Computed values

TiMnTe8 [P422, No. 89] was studied in WC, where its near-Fermi-level density of states (DOS, window half-width ≈ 0.4 eV) equals 0.510 states/eV per atom, its spin polarization near the Fermi level equals 25.98 % and its largest local magnetic moment (spin contribution) equals 2.645 μ_B.
Within DFT (PBEsol), an Al dopant on a Ga site (Al(Ga)) in LaPdGa [P31m, No. 157] (substitution level 1/9) is found to have a near-Fermi-level density of states (DOS, window half-width ≈ 0.4 eV) of 0.612 states/eV per atom.
Heusler HfCu2Al [Fm-3m] was studied in HSE06 hybrid DFT, where its near-Fermi-level density of states (DOS, window half-width ≈ 0.4 eV) equals 0.254 states/eV per atom.
Sc substituting for In in rock-salt InSe [Fm-3m] (3.7% Sc) was studied in DFT (PBEsol) (remark: doubtful: the k-mesh, or the interpolation on it, may be too coarse), where its near-Fermi-level density of states (DOS, window half-width ≈ 0.4 eV) equals 0.392 states/eV per atom.
Within HSE06 hybrid DFT, a P dopant on a N site (P(N)) in Sc3SnN2 [P63/mmc, No. 194] (substitution level 1/12) is found to have a near-Fermi-level density of states (DOS, window half-width ≈ 0.4 eV) of 0.197 states/eV per atom.
Ti4InN [P21/m] was studied in DFT (PBEsol), where its near-Fermi-level density of states (DOS, window half-width ≈ 0.4 eV) equals 0.878 states/eV per atom.
A neutral Mn vacancy (V(Mn)) in MnRh3Zn4 [P4/mmm, No. 123] (32-atom host supercell) was studied in DFT (PBEsol), where its near-Fermi-level density of states (DOS, window half-width ≈ 0.4 eV) equals 0.607 states/eV per atom, its spin polarization near the Fermi level equals -10.30 %, its total magnetization of the cell equals 10.34 μ_B and its largest local magnetic moment (spin contribution) equals 3.302 μ_B.
A neutral O interstitial in Co9B2Ge4 [I-42m] (30-atom cell) was studied in DFT (PBEsol), where its near-Fermi-level density of states (DOS, window half-width ≈ 0.4 eV) equals 0.900 states/eV per atom, its spin polarization near the Fermi level equals -9.36 %, its total magnetization of the cell equals 3.58 μ_B and its largest local magnetic moment (spin contribution) equals 0.401 μ_B.
Neutral In on the Ir site (In(Ir)) in IrCuIn4 [Fmmm, No. 69] (24-atom host supercell) was studied in HSE06 hybrid DFT, where its near-Fermi-level density of states (DOS, window half-width ≈ 0.4 eV) equals 0.379 states/eV per atom.
Hg substituting for Al in MnAl [Pm-3m] (1 in 16) was studied in r2SCAN meta-GGA, where its near-Fermi-level density of states (DOS, window half-width ≈ 0.4 eV) equals 0.571 states/eV per atom, its spin polarization near the Fermi level equals -20.96 %, its total magnetization of the cell equals 46.56 μ_B and its largest local magnetic moment (spin contribution) equals 3.083 μ_B.
Within DFT (PBEsol), an In dopant on a Co site (In(Co)) in Co2AlSi2 [P-3m1, No. 164] (substitution level 1/12) is found to have a near-Fermi-level density of states (DOS, window half-width ≈ 0.4 eV) of 0.260 states/eV per atom.
Within HSE06 hybrid DFT, a Zn dopant on an Au site (Zn(Au)) in CrPd9Au2 [P4/mmm, No. 123] (substitution level 1/4) (remark: not the ground state) is found to have a near-Fermi-level density of states (DOS, window half-width ≈ 0.4 eV) of 0.589 states/eV per atom, a spin polarization near the Fermi level of -7.48 % and a largest local magnetic moment (spin contribution) of 3.518 μ_B.
Within r2SCAN meta-GGA, Hf2Ti3CN4 [I4mm, No. 107] is found to have a near-Fermi-level density of states (DOS, window half-width ≈ 0.4 eV) of 0.358 states/eV per atom.
Nb4ZnC2P [P-6m2, No. 187] was studied in TASK, where its near-Fermi-level density of states (DOS, window half-width ≈ 0.4 eV) equals 0.294 states/eV per atom.
ScPtAl [Pnma, No. 62] was studied in r2SCAN+SOC, where its near-Fermi-level density of states (DOS, window half-width ≈ 0.4 eV) equals 0.482 states/eV per atom.
Within SOGGA, Ta substituting for W in Ca2FeWO6 [R3] (1 in 4) is found to have a near-Fermi-level density of states (DOS, window half-width ≈ 0.4 eV) of 0.281 states/eV per atom, a spin polarization near the Fermi level of -99.66 %, a total magnetization of the cell of 17 μ_B and a largest local magnetic moment (spin contribution) of 3.709 μ_B.
Within r2SCAN+SOC, a neutral C vacancy (V(C)) in Ta4SnC2As [P-6m2, No. 187] (32-atom host supercell) is found to have a near-Fermi-level density of states (DOS, window half-width ≈ 0.4 eV) of 0.373 states/eV per atom.
SrRuSn3 [I4mm] was studied in MS-PBEl (remark: doubtful: a reported test of magnetic order or of stability may not show what is said of it), where its near-Fermi-level density of states (DOS, window half-width ≈ 0.4 eV) equals 0.627 states/eV per atom.
Within HSE06 hybrid DFT, a Hf dopant on a Ta site (Hf(Ta)) in TaNbMoP3 [P3m1, No. 156] (substitution level 1/4) is found to have a near-Fermi-level density of states (DOS, window half-width ≈ 0.4 eV) of 0.269 states/eV per atom.
Within r2SCAN meta-GGA, NiCr2S4 [I41/amd, No. 141] (remark: doubtful) is found to have a near-Fermi-level density of states (DOS, window half-width ≈ 0.4 eV) of 0.442 states/eV per atom, a spin polarization near the Fermi level of 86.89 % and a largest local magnetic moment (spin contribution) of 2.801 μ_B. As measured, NiCr2S4 (C2/m) has an ordered moment of 1.57 μB (for Cr, 1.8 K, powder neutron diffraction).
Within HSE03, RuCoGaGe [F-43m, No. 216] is found to have a near-Fermi-level density of states (DOS, window half-width ≈ 0.4 eV) of 0.328 states/eV per atom.
A neutral In vacancy (V(In)) (9-fold site) in PtIn5 [I4/mcm, No. 140] (24-atom host supercell) was studied in r2SCAN meta-GGA (remark: doubtful), where its near-Fermi-level density of states (DOS, window half-width ≈ 0.4 eV) equals 0.323 states/eV per atom.
Within r2SCAN meta-GGA, GdPd2O4 [I41/a, No. 88] is found to have a near-Fermi-level density of states (DOS, window half-width ≈ 0.4 eV) of 0.482 states/eV per atom, a spin polarization near the Fermi level of 3.63 % and a largest local magnetic moment (spin contribution) of 6.931 μ_B.
Within DFT (PBEsol), a Co dopant on an Al site (Co(Al)) in MoSi2-type Au2Al [I4/mmm, No. 139] (substitution level 1/9) is found to have a near-Fermi-level density of states (DOS, window half-width ≈ 0.4 eV) of 0.328 states/eV per atom, a spin polarization near the Fermi level of -21.15 %, a total magnetization of the cell of 1.959 μ_B and a largest local magnetic moment (spin contribution) of 1.737 μ_B.